Simulation summary

| compound | space group | system | theory | remark | result | measured |
|---|---|---|---|---|---|---|
| Pt3Se2 | R32 | - | SevenNet-l3i5 (machine-learned potential) | - | atomic volume 19.0 A^3/atom | - |
| GaV2C MAX phase | - | -1% uniaxial strain along [1-100] | r2SCAN meta-GGA | - | c 12.83 Å; ρ_calc 6.507 g/cm³; mean NN distance 2.173 Å; shortest Ga–neighbor distance in the first coordination shell 2.689 Å; maximum first-shell bond length around gallium 2.920 Å; strain averaged over the two transverse directions 0.223 % | unstrained GaV2C (P63/mmc): a = 2.937, c = 12.875 Å (295 K, powder XRD), density = 6.39 g/cm³ (theoretical density from lattice parameters) |
| T-phase FeBiO3 | - | - | DFT-LDA | - | highest spin magnetic moment among all atomic sites 3.695 μB | FeBiO3 (R3c): ordered moment = 3.75 μB (for Fe) |
| ScNiAl2 | Cmcm | +3.6% uniaxial strain along [100], other dimensions held | N12 | - | electronic density of states near the Fermi level (within about 0.2 eV) 0.502 states/eV per atom | - |
| Ga4SiC4 | P63mc | +1.5% biaxial strain in the (0001) plane, other dimensions held | HSE06 hybrid DFT | - | mean NN distance 1.980 Å; shortest C–neighbor distance in the first coordination shell 1.887 Å; maximum first-shell bond length around carbon 2.191 Å | - |
| Ir3Pt2Ag | Cm | - | GAM | - | electronic density of states near the Fermi level (within about 0.2 eV) 1.205 states/eV per atom | - |
| Al8C2S7O | Cm | +0.75% biaxial strain in the (010) plane | GGA-PBEsol | - | direction-averaged hole mass mh (harmonic mean) 1.021 m₀; strain energy 0.591 meV/atom; mean in-plane stress σ∥ (positive = tensile) 0.747 GPa | - |
| Gd2BaS3 | C2/m | on the lattice of BaGd2Se3 | r2SCAN meta-GGA | - | magnetic moment per atom 0.00 Bohr magnetons per atom | - |
| PdZrSi | Pnma | +4.5% biaxial strain in the (001) plane | PET-MAD-S 1.6 (machine-learned potential) | - | strain energy 54.22 meV/atom; mean in-plane stress σ∥ (positive = tensile) 11.15 GPa | - |
| CrV4Ti | F-43m | - | HSEsol | - | computed band gap 0.00 eV | - |
| CrNi3 | Pmmm | +0.5% biaxial strain in the (001) plane | GGA-PBEsol | - | maximum first-shell bond length around nickel 2.475 Å; strain along the (001) plane normal -0.400 % | - |
| V2FeSi2 | P4/mbm | - | PET-OMat-S (machine-learned potential) | doubtful: it relaxed to a cell whose proportions differ from the given one's by over 8% | K0 186 GPa | - |
| ordered MnSe0.2Te0.8 | I-4m2 | - | MACE-MPA-0 (machine-learned potential) | not the ground state | frequency of the lowest Γ-point optical mode (negative values denote imaginary frequencies) 33.77 cm-1 | - |
| orthorhombic NbKO3 | - | at 10 GPa | r2SCAN meta-GGA | - | average electron effective mass 0.45 m₀ | - |
| PbZrSn2O6 | P4mm | at 5 GPa | SCAN | - | average electron effective mass 0.34 m₀ | - |
| ordered Ta0.5Nb2.5Ir | P-4m2 | - | DFT-LDA | doubtful: it includes the strain energy of another functional's geometry | E_f -0.42 eV/atom | - |
| NiFePt2 | Imm2 | - | r2SCAN meta-GGA | doubtful: it includes the strain energy of another functional's geometry | E_f -0.16 eV/atom | - |
| K7AgO4 | Imm2 | - | DD-RSH-CAM | - | computed band gap 2.66 eV | - |
| cubic CaSiO3 perovskite | Pm-3m | -4.5% uniaxial strain along [001] | rigid-ion Morse (force field) | - | strain energy 9.881 meV/atom; tension-positive uniaxial stress -7.494 GPa | - |
| YCd | Pm-3m | on the lattice of ZnY | PET-MAD-S 1.6 (machine-learned potential) | - | K0 89 GPa | - |
| CoW2Ta2 | I4/mmm | on the lattice of Ta2W2Ru | HSE06 hybrid DFT | - | magnetic moment per atom 0.36 Bohr magnetons per atom | - |
| Cd3Pt | I4/mmm | - | r2SCAN+SOC | - | atomic volume 18.4 A^3/atom | - |
| Ga4In3SbAs6 | Cm | - | HSE06 hybrid DFT | - | computed minimum direct band gap 0.302 eV | - |
| Ni2Rh3Mo5 | Cm | at 10 GPa | HSE12s | - | electronic density of states near the Fermi level (within about 0.2 eV) 0.623 states/eV per atom | - |
| Al2Pd5Np | I4/mmm | - | PBEsol+SOC | not the ground state | magnetic moment per atom 0.40 Bohr magnetons per atom | - |
| Cu3AuAg6 | C2 | - | SevenNet-l3i5 (machine-learned potential) | - | E_f 0.06 eV/atom | - |
| VIr4Ni3 | I4/mmm | - | DFT-LDA | doubtful: it includes the strain energy of another functional's geometry | E_f -0.18 eV/atom | - |
| InPtTi | P-62m | - | r2SCAN meta-GGA | - | electronic density of states near the Fermi level (within about 0.2 eV) 0.383 states/eV per atom; spin polarization ratio near the Fermi energy 30.64 %; highest spin magnetic moment among all atomic sites 0.318 μB | - |
| Cu2UP2O10 | C2/m | +3% biaxial strain in the (010) plane | GGA-PBEsol | - | maximum first-shell bond length around oxygen 1.812 Å; strain along the (010) plane normal -2.254 % | - |
| AlZnTi | P63/mmc | - | HSE06 hybrid DFT | - | atomic volume 15.4 A^3/atom | - |
| K2SrCdSb2 | P-4m2 | on the lattice of Rb2SrCdSb2 | DD-PBE0 | - | computed band gap 1.07 eV | - |
| PSeO | I4/mmm | - | mBEEF | - | electronic density of states near the Fermi level (within about 0.2 eV) 0.139 states/eV per atom | - |